Na2PdC2 in P-3m1
functional: DFT (PBEsol)
remark: without LO-TO splitting
ω_max(Γ): 1855 cm⁻¹
observed: highest zone-centre phonon 1862 cm⁻¹ (powder, Raman)